First-principles data

Q: What does DFT-PBE give for Ni3Sn2Sb2 in C2/m (+2% biaxial strain in the (100) plane)?
A: The electronic DOS in a window of about ±0.2 eV centered on the Fermi energy is 0.435 states/eV per atom.

Task: estimate the DFT-PBEsol result for TiTa₂C₃ in P3̄m1, trigonal (remark: doubtful: it includes the strain energy of another functional's geometry).
Answer: formation energy from the elements -0.78 eV per atom

Q: What does DFT (LDA) give for Al₂GaN₂As in Cm, monoclinic?
A: The electronic DOS in a window of about ±0.4 eV centered on the Fermi energy is 0.090 states/eV per atom.

Task: estimate the PET-OMat-S (machine-learned potential) result for alpha-Co in P6₃/mmc, hexagonal.
Answer: V/N 10.8 Å³/atom
Experimentally, Co (P63/mmc) has a volume of 11.08 Å³/atom (diffraction).

Task: estimate the DFT-r2SCAN result for Cs2TeCl6 in Fm-3m (on the lattice of Rb2TeCl6).
Answer: softest optical mode frequency at q = 0 (negative if unstable) 54.60 cm^-1

Q: What does r2SCANh give for Ca2Ti2MnO8 in C2/m (+2% biaxial strain in the (001) plane) (remark: doubtful: the step to a band edge, which was taken from another method's bands, may not hold here)?
A: The calculated energy band gap is 3.62 eV.

Task: estimate the PBE+U result for scheelite-type VYO₄ in I4₁/a, tetragonal.
Answer: hole effective mass (harmonic mean over directions) 2.145 m0

Task: estimate the PET-OMat-S (machine-learned potential) result for Pt₂Ni₄FeMn in P4̄m2, tetragonal.
Answer: softest optical mode frequency at q = 0 (negative if unstable) 94.75 cm^-1

Q: What does DFT-PBE give for CuNi in P6̄m2, hexagonal (remark: doubtful)?
A: The electronic DOS in a window of about ±0.2 eV centered on the Fermi energy is 0.886 states/eV per atom.

Q: What does DFT (LDA) give for NiPdGe in P-62m (remark: doubtful: it includes the strain energy of another functional's geometry)?
A: The formation energy from the elements is -0.44 eV per atom.

Q: What does DFT-PBE give for PdRuGe₂ in P2₁, monoclinic?
A: The V/N is 15.1 Å³/atom.

Task: estimate the DFT-PBEsol result for layered perovskite Ti₃La₂Na₂O₁₀ ((001)-plane biaxial strain: +1.5%).
Answer: unit-cell parameter a 3.886 angstrom, c-axis lattice parameter 28.09 angstrom, theoretical density 4.911 g/cm^3, average distance from each atom to its closest neighbor 2.005 angstrom, shortest O–X distance (X in the first shell) 1.738 angstrom and longest O–neighbour distance in the first coordination sphere 1.982 angstrom
As measured, unstrained Ti3La2Na2O10 (I4/mmm) has a = 3.836, c = 28.538 Å (powder XRD).

Task: estimate the PBE+D3 result for La2O2Te in I4/mmm.
Answer: calculated lowest direct band-gap energy E_dir 2.220 eV

Q: What does DFT-PBEsol give for AgLi₃H₄ in R3̄m, rhombohedral?
A: The hole effective mass (harmonic mean over directions) is 0.176 m0.

Task: estimate the SevenNet-l3i5 (machine-learned potential) result for HgCuAgI₄ in P222, orthorhombic ((100) plane strained biaxially by +2.4%, remaining dimensions unchanged).
Answer: strain energy E_s 3.626 meV/atom and half-trace of the in-plane stress tensor (compression negative) 0.617 GPa

Q: What does DFT-PBEsol give for PtNiCo₂ in I4/mmm, tetragonal (in the Co₂NiCu lattice)?
A: The electronic DOS in a window of about ±0.2 eV centered on the Fermi energy is 1.008 states/eV per atom, the avg. Fermi velocity v_F is 3.312 10⁵ m/s, the spin polarization near E_F is -56.31 % and the largest atomic spin magnetic moment is 1.617 μ_B.

Task: estimate the DFT-PBEsol result for LuSbBi in C2.
Answer: mean first-shell distance at the Bi site 3.147 angstrom

Q: What does DFT (LDA) give for Co4HfAl3 in Im-3m (remark: doubtful)?
A: The V/N is 11.9 Å³/atom.

Q: What does DFT-PBE give for Fe₂HfBaSi₂ in P4mm, tetragonal ((100)-plane biaxial strain: +0.8%)?
A: The electronic DOS in a window of about ±0.2 eV centered on the Fermi energy is 0.780 states/eV per atom, the strain energy E_s is 0.993 meV/atom and the half-trace of the in-plane stress tensor (compression negative) is 0.994 GPa.

Q: What does DFT-PBEsol give for AuPd in R3̄m, rhombohedral ((101̄0) plane strained biaxially by -1.5%, remaining dimensions unchanged)?
A: The average distance from each atom to its closest neighbor is 2.768 angstrom, the shortest Au–X distance (X in the first shell) is 2.768 angstrom and the longest Au–neighbour distance in the first coordination sphere is 2.807 angstrom.

Q: What does PBEsol+U give for MnTiBa₂O₆ in Fm3̄m, cubic (remark: not the ground state; doubtful)?
A: The hole effective mass (harmonic mean over directions) is 1.052 m0.

Q: What does DFT-PBE give for NbVCO in R3m, rhombohedral (remark: without LO-TO splitting)?
A: The highest phonon wavenumber at q = 0 (without LO–TO splitting) is 720 cm^-1.

Task: estimate the DFT-PBEsol result for NbMoRuCo in Pmmm (-0.5% biaxial strain in the (100) plane).
Answer: V/N 13.9 Å³/atom

Q: What does DFT-PBEsol give for Mo₅Nb in Cmmm, orthorhombic ((001)-plane biaxial strain: -1%)?
A: The electronic DOS in a window of about ±0.2 eV centered on the Fermi energy is 0.556 states/eV per atom, the strain energy E_s is 4.670 meV/atom and the half-trace of the in-plane stress tensor (compression negative) is -4.391 GPa.